Simulation summary

cubic Ni in Fm-3m by PBE → C12 157.3 GPa, C44 126.8 GPa, largest local spin magnetic moment μ_spin 0.601 Bohr magnetons, Poisson's ratio (Voigt–Reuss–Hill average) 0.296, longitudinal sound velocity vl (polycrystalline) 5.974 km/s, polycrystalline transverse sound velocity 3.218 km/s; vs measured: C12 = 154.9 GPa (fcc, 298 K), C44 = 124.2 GPa (fcc), ordered moment = 0.6 μB (for Ni, reduced to saturation at 0 K), Poisson's ratio = 0.3 (annealed), longitudinal speed of sound = 5.63 km/s (293 K, isotropic solid), transverse speed of sound = 3000 m/s (298 K)